First-principles data

| Compound | Space group | experiment | Theory | Result |
|---|---|---|---|---|
| ZnAlON | Pmc2_1 | - | DFT (r2SCAN) | pressure coefficient of the band gap dE_g/dP 21.2 meV/GPa; theoretical band-gap deformation potential dE_g/d ln V -3.43 eV; theoretical slope of the minimum direct gap vs. ln(V/V_0) -3.43 eV; bulk modulus (K) 162 GPa |
| SrLa2ZrO6 | R3 | - | DFT (r2SCAN) | pressure coefficient of the band gap dE_g/dP 13.9 meV/GPa; theoretical band-gap deformation potential dE_g/d ln V -1.41 eV; theoretical slope of the minimum direct gap vs. ln(V/V_0) -1.35 eV; bulk modulus (K) 101 GPa |
| C16H14K2N6O5 | C2 | - | r2SCAN+rVV10 | pressure coefficient of the band gap dE_g/dP -120 meV/GPa; theoretical band-gap deformation potential dE_g/d ln V 1.81 eV; theoretical slope of the minimum direct gap vs. ln(V/V_0) 0.94 eV; bulk modulus (K) 15.1 GPa |
| BaCr2(P2O7)2 | P-1 | - | r2SCAN+U | pressure coefficient of the band gap dE_g/dP 65.9 meV/GPa; theoretical band-gap deformation potential dE_g/d ln V -3.96 eV; theoretical slope of the minimum direct gap vs. ln(V/V_0) -3.96 eV; relative change in magnetic moment per unit volumetric strain, (dM/M)/(dV/V) 0.02; bulk modulus (K) 60.1 GPa |
| LaFeN2 | P3_121 | - | DFT (r2SCAN) | pressure coefficient of the band gap dE_g/dP -14.7 meV/GPa; theoretical band-gap deformation potential dE_g/d ln V 2.00 eV; theoretical slope of the minimum direct gap vs. ln(V/V_0) 2.39 eV; relative change in magnetic moment per unit volumetric strain, (dM/M)/(dV/V) 0.64; bulk modulus (K) 136 GPa |
| PdSiSe | Pca2_1 | - | DFT (r2SCAN) | pressure coefficient of the band gap dE_g/dP 27.9 meV/GPa; theoretical band-gap deformation potential dE_g/d ln V -3.21 eV; theoretical slope of the minimum direct gap vs. ln(V/V_0) -3.89 eV; bulk modulus (K) 115 GPa |
| CrO(PO4) | Pnma | - | r2SCAN+U | pressure coefficient of the band gap dE_g/dP -55.2 meV/GPa; theoretical band-gap deformation potential dE_g/d ln V 1.73 eV; theoretical slope of the minimum direct gap vs. ln(V/V_0) 1.73 eV; relative change in magnetic moment per unit volumetric strain, (dM/M)/(dV/V) -0.01; bulk modulus (K) 31.3 GPa |
| LaAlO3 | Imma | LaAlO3 (R-3c): bulk modulus 195.8 GPa (average of Carpenter et al.'s measured elastic constants) | DFT (r2SCAN) | pressure coefficient of the band gap dE_g/dP -1.0 meV/GPa; theoretical band-gap deformation potential dE_g/d ln V 0.21 eV; theoretical slope of the minimum direct gap vs. ln(V/V_0) 0.90 eV; bulk modulus (K) 201 GPa |